WC gives hexagonal close-packed Pb(0001) (11.7 Å slab) a surface energy of 0.4 J/m^2. Experimentally, Pb (Fm-3m) has a mean surface energy of 0.56 J/m² (generally measured just below the melting point).
PBEsol gives MoW2Si6 (C222) an E_form of -0.4 eV atom⁻¹.
PW91 gives BiInAg2Li4 (R3m) an average DOS within approximately ±0.2 eV of the Fermi level of 0.253 states/eV per atom.
WC predicts that InAgTe2 (I-42d) has a K0 of 44 GPa. Experimentally, it has a bulk modulus of 34.01 GPa (powder).
vdW-DF-cx gives NiCoB (Fmmm) a net magnetization of 0.2 μB/atom.
PET-OMat-S (machine-learned potential) predicts that Si2GeC (P-4m2) has an average volume per atom of 15 Å^3/atom.
PET-OMat-S (machine-learned potential) gives a neutral tin antisite on the zirconium site (Sn_Zr) in A15 SnZr3 (Sn-rich case, periodic cell with 32 atoms) an E_f of -0.8 eV.
LDA predicts that the (101) surface of HfWO4 (P4/mmm) (8.6 Å film) has an E_vac − EF of 4.2 eV.
r2SCAN+D3(BJ) predicts that a neutral S vacancy (3-fold site) in Ge3C2S2 (P3) (28-atom cell, from the pure elements) (remark: doubtful: it includes the strain energy of another functional's geometry) has an E_f of 1.1 eV.
PBE predicts that the (100) surface of Ga4AlAs5 (Imm2) (4.0 Å film) (remark: doubtful: it includes the strain energy of another functional's geometry) has a surface energy of 0.5 J/m^2.
r2SCAN gives Al2Ru4NbTi(10-10) (R-3m) (3.7 Å slab) (remark: doubtful: it includes the strain energy of another functional's geometry) a surface energy of 2.9 J/m^2.
PBE predicts that a neutral tellurium vacancy (V_Te) (next to 2 Bi and 1 In) in a sheet of InBi2SbTe6 (20-atom host supercell) (remark: doubtful) has a valence band maximum below the vacuum level of 4.9 eV.
PBE+D3(BJ) gives P substituting for Se in 2H-WSe2 (P63/mmc) (1 in 16) a lattice parameter along the a axis of 3.281 Å, a c of 12.58 Å, a mean dopant-site bond length (CN = 3) of 2.412 Å and a per-atom volume change ΔV/V0 of -1.297 %.
PBE gives a (010) film of NiPdGeSi (thickness t ≈ 12 Å (ordered-cell indices), Sn substitution at the outermost Ge sites) an average DOS within approximately ±0.2 eV of the Fermi level of 0.493 states/eV per atom.
PBE gives titanium-site vanadium in TiBaO3 (Cmm2) (+3% (110) epitaxial strain, dopant fraction 1/6) a net μ_spin per cell of 0.999 Bohr magnetons.
r2SCAN+D3(BJ) predicts that ordered HfS1.5Se0.5 (Cm) has an E_form of -1.8 eV atom⁻¹.
PBE+D3(BJ) predicts that a sheet of NbInP2Br2 (Pm) (N = 2 layers) (remark: doubtful) has a valence band maximum below the vacuum level of 5.8 eV.
PET-OMAD-S (machine-learned potential) predicts that PbSi3Ge2Sn2 (Fmm2) has an average volume per atom of 26 Å^3/atom.
PBEsol+D3 predicts that a neutral gallium vacancy (V_Ga) (site 1 of 2) in γ-GaSe (R3m) (Se-rich chemical potentials, 28 atoms per supercell, biaxial ε∥ = +2% in (0001)) (remark: doubtful: it includes the strain energy of another functional's geometry) has an E_f of 1.7 eV.
PBE predicts that CaF2-type CoSi2(110) (5.6 Å slab) has an E_vac − EF of 4.8 eV. As measured, CoSi2 (Fm-3m) has a work function of 4.4 eV (approximate mid-value of reported values).
MACE-MPA-0 (machine-learned potential) gives GaTa12Ge3 (Fm-3) a polycrystalline shear modulus in the Voigt-Reuss-Hill approximation of 80.45 GPa, an E_VRH of 209.6 GPa, an ω_max(Γ) of the simulation cell of 117.9 cm^-1, an energy of mixing ΔE_mix (reference states: Ta3Ge and Ta3Ga, both in space group Pm-3n) of -2.582 meV atom⁻¹, a Poisson's ratio νH in the Hill approximation of 0.303 and a longitudinal sound speed in the polycrystalline material of 4.304 km s⁻¹.
PBE predicts that a neutral sulfur antisite on the selenium site (S_Se) in ordered Cd0.5Hg0.5S0.5Se0.5 (R3m) (relative to the pure elements, supercell of 28 atoms) has an E_f of 0.1 eV.
PW91 predicts that GaInNSb(11-20) (R3m) (7.8 Å slab) has a surface energy of 0.3 J/m^2.
LDA predicts that the (110) surface of MnFe3B2 (Fmm2) (3.5 Å film) has a ⟨dNN⟩ of 1.973 Å, a slab thickness d between the centres of the outermost atoms of 2.548 Å and a smallest interatomic separation of 1.824 Å.
rSCAN gives a neutral aluminum vacancy (V_Al) (next to 3 Al, 1 Ga and 8 Ti) in ordered TiGa0.25Al0.75 (Cmmm) (32-atom host supercell) an average DOS within approximately ±0.4 eV of the Fermi level of 0.792 states/eV per atom.
PBEsol predicts that Cu substituting for Co in CoAl6 (I4/mmm) (1 in 5) has an average DOS within approximately ±0.4 eV of the Fermi level of 0.426 states/eV per atom.
revPBE+D3(BJ) predicts that a neutral native bromine interstitial (Br_i) in ordered K0.5Na0.5BrF4 (I422) (relative to the pure elements, supercell of 24 atoms) (remark: doubtful: it includes the strain energy of another functional's geometry) has an E_f of 1.2 eV.
r2SCAN predicts that GeSi3C3Sn (P3m1) has a lattice parameter along the a axis of 3.382 Å and a c of 11.38 Å.
PBEsol gives Al3Ni(010) (C2/m) (4.2 Å slab) a surface energy of 1.4 J/m^2.
PBEsol predicts that a neutral S vacancy in rock-salt CdS (Fm-3m) (32-atom cell, Cd-rich) (remark: doubtful) has an E_f of 1.1 eV.
TPSS predicts that CdCsBr3(10-10) (P63/mmc) (13.7 Å slab) has a valence band maximum below the vacuum level of 5.9 eV.
r2SCAN predicts that a neutral thallium vacancy (V_Tl) in TlPd5As (P4/mmm) (relative to the pure elements, supercell of 28 atoms) has an E_f of 2.4 eV.